GGA-PBE predicts that DyFe2Al10 (space group Cmcm) has a lattice constant a of 8.931 Å, a b-axis length of 10.12 Å and a unit-cell edge length c of 8.974 Å.
GGA-PBEsol gives RuCoNiSi₆ (space group I4mm) (at a pressure of 3 GPa) a lattice constant a of 3.766 Å, a unit-cell edge length c of 16.78 Å, a density ρ of 5.403 g/cm3, an avg. NN distance rNN of 2.314 Å, a shortest center-to-vertex distance in the Co coordination polyhedron of 2.281 Å and a distance from cobalt to the furthest atom in its first coordination sphere of 2.309 Å.
GGA-PBE predicts that Mg₂Ir₅NiB₂ (space group P4/mbm) has a lattice constant a of 9.380 Å and a unit-cell edge length c of 2.929 Å.
GGA-PBE predicts that Co₂SiGe (space group Pmc2₁) (uniaxial strain ε = +1.6% along [100]) has a lattice constant a of 3.094 Å, a b-axis length of 6.052 Å, a unit-cell edge length c of 5.344 Å, a density ρ of 7.254 g/cm3, an avg. NN distance rNN of 2.311 Å and a shortest center-to-vertex distance in the Ge coordination polyhedron of 2.334 Å.
GGA-PBE predicts that hcp Rh (uniaxial strain ε = -0.5% along [0001]) has a lattice constant a of 2.729 Å, a unit-cell edge length c of 4.363 Å, a density ρ of 12.15 g/cm3, an avg. NN distance rNN of 2.691 Å, a shortest center-to-vertex distance in the Rh coordination polyhedron of 2.691 Å and a distance from rhodium to the furthest atom in its first coordination sphere of 2.729 Å. Experiment gives unstrained Rh (fcc, Fm-3m) a density of 12.4 g/cm³ (293 K).
GGA-PBEsol gives Pb₂ZrNbO₆ (space group P4/mmm) (at a pressure of 5 GPa) a lattice constant a of 4.054 Å, a unit-cell edge length c of 8.118 Å, a density ρ of 8.643 g/cm3, an avg. NN distance rNN of 2.180 Å, a shortest center-to-vertex distance in the Nb coordination polyhedron of 1.982 Å and a distance from niobium to the furthest atom in its first coordination sphere of 2.027 Å.
GGA-PBEsol gives layered hexagonal AlN (at a pressure of 10 GPa) a lattice constant a of 3.262 Å, a unit-cell edge length c of 4.058 Å, a density ρ of 3.640 g/cm3 and an avg. NN distance rNN of 1.883 Å. In the lab, AlN (P63mc) at ambient pressure shows a density of 3.255 g/cm³ (ceramic, 98-99.8% purity).
GGA-PBEsol predicts that Mg₃CdZn₂O₆ (space group Cm) (uniaxial strain ε = +1.5% along [010]) has a lattice constant a of 17.21 Å, a b-axis length of 3.357 Å, a unit-cell edge length c of 5.220 Å, a density ρ of 4.537 g/cm3, an avg. NN distance rNN of 1.986 Å and a shortest center-to-vertex distance in the Zn coordination polyhedron of 1.965 Å.
r2SCAN meta-GGA predicts that Pb₈S₃Se₅ (space group Pm) has a lattice constant a of 4.329 Å, a b-axis length of 8.619 Å, a unit-cell edge length c of 12.23 Å, a density ρ of 7.818 g/cm3, an avg. NN distance rNN of 2.984 Å and a β (conventional cell) of 90.03 deg.
GGA-PBEsol predicts that GaAl₃O₆ (space group R3) (uniaxial strain ε = +4.5% along [0001]) has a lattice constant a of 4.793 Å, a unit-cell edge length c of 13.71 Å, a density ρ of 4.504 g/cm3, an avg. NN distance rNN of 1.885 Å, a shortest center-to-vertex distance in the O coordination polyhedron of 1.879 Å and a distance from oxygen to the furthest atom in its first coordination sphere of 2.116 Å.
rev-vdW-DF2 predicts that PbGe₅C₂ (space group P3m1) (at a pressure of 1 GPa) has a lattice constant a of 3.520 Å, a unit-cell edge length c of 27.81 Å, a density ρ of 6.616 g/cm3, an avg. NN distance rNN of 2.198 Å, a shortest center-to-vertex distance in the C coordination polyhedron of 1.974 Å and a distance from carbon to the furthest atom in its first coordination sphere of 2.222 Å.
GGA-PBE predicts that CuInO₂ (space group P3m1) ((0001) biaxial strain, ε = -0.75%) has a lattice constant a of 3.450 Å, a unit-cell edge length c of 5.544 Å, a density ρ of 6.111 g/cm3, an avg. NN distance rNN of 2.079 Å, a shortest center-to-vertex distance in the Cu coordination polyhedron of 2.022 Å and a distance from copper to the furthest atom in its first coordination sphere of 2.279 Å.
GGA-PBE gives PbCdS₂ (space group P4/mmm) (at a pressure of 1.5 GPa) a lattice constant a of 4.044 Å, a unit-cell edge length c of 5.712 Å, a density ρ of 6.823 g/cm3, an avg. NN distance rNN of 2.856 Å, a shortest center-to-vertex distance in the Cd coordination polyhedron of 2.856 Å and a distance from cadmium to the furthest atom in its first coordination sphere of 2.859 Å.
GGA-PBEsol predicts that hcp Fe (space group P63/mmc) has a lattice constant a of 2.428 Å, a unit-cell edge length c of 3.840 Å, a density ρ of 9.462 g/cm3 and an avg. NN distance rNN of 2.377 Å. Measurements on Fe (bcc, Im-3m) find a density of 7.9 g/cm³ (298 K).
GGA-PBE predicts that LuMn₆Ge₆ (space group P6/mmm) has a lattice constant a of 5.165 Å and a unit-cell edge length c of 8.100 Å. Measurements on it find a = 5.211, c = 8.134 Å.
GGA-PBE gives NbRu₂Al (space group Fm3̄m) a lattice constant a of 6.184 Å, a density ρ of 9.046 g/cm3 and an avg. NN distance rNN of 2.678 Å. Experiment gives it a = 6.15 Å (295 K, powder X-ray diffraction).
PBE+U predicts that SrVFeO₄ (space group Cm) has a lattice constant a of 19.16 Å, a b-axis length of 8.196 Å, a unit-cell edge length c of 5.391 Å and a β (conventional cell) of 90.00 deg.
GGA-PBE gives Ba₃N (space group P6₃/mcm) (uniaxial strain ε = -1% along [0001]) a lattice constant a of 7.713 Å, a unit-cell edge length c of 6.986 Å, a density ρ of 3.931 g/cm3, an avg. NN distance rNN of 2.729 Å, a shortest center-to-vertex distance in the Ba coordination polyhedron of 2.729 Å and a distance from barium to the furthest atom in its first coordination sphere of 2.729 Å. When unstrained Ba3N (P63/mcm) is measured, a = 7.642, c = 7.05 Å (experimental cell).
GGA-PBEsol predicts that MnFeNi₆ (space group P4/mmm) ((001) biaxial strain, ε = -1.2%) has a lattice constant a of 3.457 Å, a unit-cell edge length c of 7.097 Å, a density ρ of 9.065 g/cm3, an avg. NN distance rNN of 2.444 Å, a shortest center-to-vertex distance in the Mn coordination polyhedron of 2.444 Å and a distance from manganese to the furthest atom in its first coordination sphere of 2.496 Å.
r2SCAN meta-GGA predicts that MgTaNbO₆ (space group P4̄2₁m) (uniaxial strain ε = -1.6% along [001]) has a lattice constant a of 4.749 Å, a unit-cell edge length c of 9.040 Å, a density ρ of 6.420 g/cm3, an avg. NN distance rNN of 1.982 Å, a shortest center-to-vertex distance in the Ta coordination polyhedron of 1.969 Å and a distance from tantalum to the furthest atom in its first coordination sphere of 1.996 Å.
r2SCAN meta-GGA gives VIrSi2 (space group Pmc21) (-2% biaxial strain in the (001) plane) a lattice constant a of 3.808 Å, a b-axis length of 4.449 Å, a unit-cell edge length c of 6.236 Å, a density ρ of 9.409 g/cm3, an avg. NN distance rNN of 2.316 Å and a shortest center-to-vertex distance in the Si coordination polyhedron of 2.309 Å.
DFT-LDA predicts that SrNbO₂S (space group P4/mmm) has a lattice constant a of 4.010 Å, a unit-cell edge length c of 4.860 Å, a density ρ of 5.198 g/cm3 and an avg. NN distance rNN of 2.256 Å.
GGA-PBE predicts that KNaCo₄Se₄ (space group C2/m) has a lattice constant a of 13.43 Å, a b-axis length of 3.864 Å, a unit-cell edge length c of 7.715 Å, a density ρ of 5.300 g/cm3, an avg. NN distance rNN of 2.533 Å and a β (conventional cell) of 106.1 deg.
r2SCAN meta-GGA predicts that Ti₂IrNiSi₂ (space group Pmn2₁) has a lattice constant a of 3.735 Å, a b-axis length of 6.219 Å, a unit-cell edge length c of 7.130 Å, a density ρ of 8.078 g/cm3, an avg. NN distance rNN of 2.434 Å and a shortest center-to-vertex distance in the Ir coordination polyhedron of 2.346 Å.